HgIr7 (No. 225), -1.5% (111) biaxial strain by DFT-LDA → D(E) averaged from about 0.2 eV below to about 0.2 eV above E_F 1.033 states/eV per atom
Sr10N4SeS3 (No. 1), (010) plane strained biaxially by -3%, remaining dimensions unchanged by HSE06 hybrid DFT → electron effective mass m* 0.32 m_0
Sc4PAsBi2 (No. 10), -3% (010) biaxial strain by OFR2 → D(E) averaged from about 0.2 eV below to about 0.2 eV above E_F 0.224 states/eV per atom, E(ε) − E(0) 20.69 meV per atom, average in-plane stress (σ_xx + σ_yy)/2 (tensile > 0) -5.139 GPa
B2 TiNi (No. 221), pressurized to 8 GPa by MEAM (force field) → cell volume per atom 12.8 A^3/atom [expt.: TiNi (P21/m) at ambient pressure: volume 13.64 Å³/atom (diffraction)]
Sn2CdMgCs4 (No. 12) by SOGGA → bulk modulus 12 GPa
hexagonal Co2Ge (P63/mmc) by AM05 → D(E) averaged from about 0.2 eV below to about 0.2 eV above E_F 1.076 states/eV per atom
ZrAl2BaO6 (No. 123) by DFT-LDA → calculated energy gap 1.68 eV
BiAsTe3 (No. 160) by HISS+SOC → calculated minimum direct band gap 0.198 eV
ZnCaPH (No. 186) by PBEsol+SOC → calculated minimum direct band gap 1.885 eV
Ga2MgS2Se2 (No. 1) by r2SCAN meta-GGA → formation energy from the elements -1.01 eV per atom
MgHg2SSe2 (P3m1) by vdW-DF-cx → cell volume per atom 22.0 A^3/atom
Bi3La4Te (No. 13), -1% (100) biaxial strain by HISS → cell volume per atom 35.5 A^3/atom
β-acetonitrile (C2H3N) (Cmc21) by rVV10 → electron effective mass m* 1.19 m_0
PtMg2O4 (No. 65) by MACE-MPA-0 (machine-learned potential) → lowest zone-centre optic mode frequency (negative when imaginary) 127.1 cm-1
Al7PAs2Sb4 (R3m) by DFT (PBEsol) → hole eff. mass (directional harmonic avg.) 0.243 m_0
SnAgMn2Se4 (No. 121) by revTPSS (remark: doubtful: it includes the strain energy of another functional's geometry) → formation energy from the elements -0.28 eV per atom
Y3HfZn2Al6 (R3m) by DFT (PBEsol) → formation energy from the elements -0.47 eV per atom
Cu4CdHgBr8 (Amm2) by ωB97X → calculated energy gap 6.50 eV
Mo8Nb2Ta (No. 12), +2% (001) biaxial strain by DFT (PBEsol) → cell volume per atom 16.2 A^3/atom
GaSc3Mg2O8 (No. 166) by DFT (PBEsol) → cell volume per atom 11.5 A^3/atom
MoTiN2 (No. 25) by DFT (PBEsol) → D(E) averaged from about 0.2 eV below to about 0.2 eV above E_F 0.082 states/eV per atom
TaLaN2O (No. 99) by HSE12 → calculated energy gap 1.75 eV [expt.: TaLaN2O (alloy, C2/m): band gap 1.9 eV (optical measurement)]
SrLa2NbO6 (R-3) by SevenNet-l3i5 (machine-learned potential) → elastic stiffness constant C44 27.40 GPa, Poisson's ratio ν_H in the Hill approximation 0.314, polycrystalline longitudinal elastic wave velocity v_l 4.605 km/s, polycrystalline transverse sound velocity 2.396 km/s, θ_D from the mean sound velocity 317.0 K
Cs2GeCl5Br (No. 107), ε_[001] = +1.5%, uniaxial by HSE06 hybrid DFT → cell volume per atom 33.1 A^3/atom
W3NbS5Te3 (No. 156) by r2SCAN meta-GGA (remark: doubtful: it includes the strain energy of another functional's geometry) → formation energy from the elements -0.59 eV per atom
Ir2Nb3Zr3 (No. 25), same cell size and shape as Ti3Nb3Ir2 by r2SCAN meta-GGA → calculated energy gap 0.00 eV
ZrTaNb (P3m1) by r2SCAN meta-GGA → D(E) averaged from about 0.2 eV below to about 0.2 eV above E_F 1.328 states/eV per atom, average band velocity magnitude at E_F 3.025 10⁵ m/s
IrMnO4 (No. 10), -1% (100) biaxial strain by DFT-LDA → D(E) averaged from about 0.2 eV below to about 0.2 eV above E_F 0.500 states/eV per atom, spin polarization around the Fermi energy 33.49 %, max. atomic spin moment m_s 2.638 Bohr magnetons
TiFe2NiO6 (No. 146) by HSE06 hybrid DFT (remark: doubtful) → calculated energy gap 2.72 eV
Ga4P3Bi (No. 121) by DFT (PBEsol) → elastic stiffness constant C13 50.21 GPa, elastic stiffness constant C33 109.5 GPa, elastic stiffness constant C44 54.09 GPa, median photon energy of the optical transitions 3.402 eV, Poisson's ratio ν_H in the Hill approximation 0.246, polycrystalline longitudinal elastic wave velocity v_l 4.861 km/s
Sr2SiO4 (No. 139) by DFT (PBEsol) → calculated energy gap 4.10 eV
AlNaAsH (No. 186) by DFT (PBEsol) → bulk modulus 37 GPa